First-principles data

- Ga3Sc2Pr3O12 garnet: r2SCAN mean atomic volume 13.1 Å³/atom
- BaK3SbTe in P-6m2: r2SCAN+rVV10 mean atomic volume 37.5 Å³/atom
- NiYB2 in Pnma: r2SCAN mean atomic volume 11.7 Å³/atom
- IrReAs4 in P2_12_12: r2SCAN mean atomic volume 17.4 Å³/atom
- CaBeSi in P4/nmm: r2SCAN mean atomic volume 18.2 Å³/atom
- PdCeN in P4/nmm: r2SCAN mean atomic volume 18.3 Å³/atom
- GaInPt in F-43m: PBE mean atomic volume 20.5 Å³/atom
- Ta2SnNaS4 in R-3m: optB86b-vdW mean atomic volume 19.3 Å³/atom
- ZrAuGa in F-43m: r2SCAN mean atomic volume 20.5 Å³/atom
- PdCaBa in Pnma: r2SCAN mean atomic volume 37.1 Å³/atom
- NaI (sodium iodide) in R-3m: r2SCAN+rVV10 mean atomic volume 32.7 Å³/atom; vs expt.: NaI (Fm-3m): volume = 33.90 Å³/atom (diffraction)
- SrDyAlO4 in I4mm: r2SCAN mean atomic volume 11.8 Å³/atom
- BeCaGe in P-6m2: r2SCAN+rVV10 mean atomic volume 19.3 Å³/atom
- HgGeSe3 in C2221: r2SCAN+rVV10 mean atomic volume 27.6 Å³/atom
- Mg2CoH6 in Fm-3m: r2SCAN mean atomic volume 7.1 Å³/atom
- Au2BrCl in Cmm2: r2SCAN+rVV10 mean atomic volume 26.0 Å³/atom
- HfZnCu2Te4 in P-42m: r2SCAN mean atomic volume 28.1 Å³/atom
- Al8Cu4Zr in I4/mmm: PBE mean atomic volume 14.9 Å³/atom
- AgC4N3 (silver(I) tricyanomethanide) in Ima2: r2SCAN mean atomic volume 15.6 Å³/atom
- AlGaSr in P-6m2: r2SCAN mean atomic volume 26.8 Å³/atom
- double perovskite barium yttrium tantalate in Fm-3m: HSE06 mean atomic volume 15.1 Å³/atom
- TiTeSe in P3m1: r2SCAN mean atomic volume 26.0 Å³/atom
- KSi2BO6 in I41/a: r2SCAN+rVV10 mean atomic volume 12.4 Å³/atom; vs expt.: KSi2BO6 (P212121): volume = 12.23 Å³/atom (diffraction)
- MgPo6Te2 in P4/nmm: r2SCAN mean atomic volume 37.4 Å³/atom